Ti3Ag2Ge3 (space group P4/mmm) by r²SCAN => volume per atom 17.0 A^3/atom
WAl2As4 (space group P21) by r2SCAN+rVV10 => theoretical density 6.34 g cm⁻³, energy above the lowest-energy combination of other phases 105 meV per atom, cohesion energy 4.30 eV per atom, Fermi-level density of states 0.07 per eV per atom
rhenium diboride (space group R-3m) by r²SCAN => shear modulus 291.9 GPa, E-modulus 686 GPa; vs experimental value: ReB2 (P63/mmc): shear modulus = 276 GPa (polycrystal, 300 K, resonant ultrasound spectroscopy), Young's modulus = 712 GPa
Sc3N (space group R-3) by r²SCAN => volume per atom 18.4 A^3/atom
Nb5Al2C3 (space group R-3m) by r²SCAN => enthalpy of formation -0.62 eV per atom
ReIr7 (space group P4/mmm) by r²SCAN => magnetization M 0.00 μB/atom
Sc2CS (space group R-3m) by r2SCAN+rVV10 => magnetization M 0.00 μB/atom
CaZn2O3 (space group R3m) by r²SCAN => volume per atom 12.7 A^3/atom
Sc2TaS5 (space group P-1) by r2SCAN+rVV10 => theoretical density 4.32 g cm⁻³, energy above the lowest-energy combination of other phases 85 meV per atom, cohesion energy 5.77 eV per atom, Fermi-level density of states 0.26 per eV per atom
Mg3MnVO5 (space group Cm) by r2SCAN+U => volume per atom 9.8 A^3/atom
TiCr2In (space group P4mm) by r²SCAN => maximum local moment m_max 3.03 μ_B, μ_0M 0.04 T, spin polarization ratio at the Fermi energy (absolute value) 6 %
Ba2InF7 (space group P4/mbm) by r²SCAN => theoretical density 4.57 g cm⁻³, energy above the lowest-energy combination of other phases 124 meV per atom, cohesion energy 4.83 eV per atom